Calculated properties

[TPSS] cubic Cu2Co (Fm-3m): density of states within about 0.2 eV of the Fermi level = 0.905 states/eV per atom, mean Fermi velocity = 3.171 10⁵ m/s, spin polarisation near the Fermi level = -64.74 %, largest spin moment on one atom = 1.759 μB
[PET-OMat-S (machine-learned potential)] ScTiN2 (P4/mmm), at 5 GPa (remark: without LO-TO splitting): highest zone-center phonon = 604 cm-1
[PBE+D3(BJ)] orthorhombic ordered Cd0.5Zn0.5SnO2 (Pmm2) (remark: doubtful: it includes the strain energy of another functional's geometry): formation energy = -1.2 eV/atom
[DFT-PBE] rhombohedral VGaC2 (R3m): hole mass (harmonic mean over directions) = 1.049 m_e, shear modulus (Hill average) = 64.22 GPa, Young's modulus (Hill average) = 170.2 GPa, elastic constant C11 = 280.2 GPa, elastic constant C12 = 127.7 GPa
[DFT-PBE] orthorhombic ordered Si0.5Ge0.5O2 (Cmmm): computed smallest direct gap = 2.696 eV
[DFT (LDA)] CoPbH3 (Cmcm), +1.2% biaxial strain in the (010) plane: volume = 11 Å³/atom
[GFN1-xTB (tight binding)] face-centered cubic iridium: volume = 15 Å³/atom [experimental value: volume = 14.15 Å³/atom (diffraction)]
[rSCAN] trigonal Zn3S2Se (P3m1), at 3 GPa: hole mass (harmonic mean over directions) = 0.369 m_e
[DFT (LDA)] GeBi2Te4, 2D form (remark: doubtful): electron affinity = 5.0 eV
[DFT-PBE] monoclinic FeNi (C2/m), +1.5% uniaxial strain along [010]: longest distance from Fe to its first shell of neighbours = 2.562 Å, mean transverse strain = -0.425 %
[DFT-r2SCAN] rhombohedral WSSe (R3m): computed band gap = 1.1 eV [experimental value: WSSe (R3m): optical gap = 1.77 eV (film, 1 layer, 295 K, micro-photoluminescence peak)]
[DFT-r2SCAN] Ge3S2Se (P-3m1): shear modulus (Hill average) = 51.21 GPa, Young's modulus (Hill average) = 122.0 GPa, elastic constant C11 = 129.3 GPa, elastic constant C12 = 26.64 GPa, elastic constant C13 = 41.81 GPa, elastic constant C33 = 114.6 GPa